First-principles data

Within DFT (PBE), tetragonal GaTi₃ (P4/mmm) is found to have a volume of 16.6 Å³/atom. As measured, GaTi3 (P63/mmc) has a volume of 16.54 Å³/atom (diffraction).
Within DFT (PBE), rhombohedral TiSiC₂ (R3m) (using the TaSiC₂ cell parameters) is found to have a computed band gap of 1.22 eV.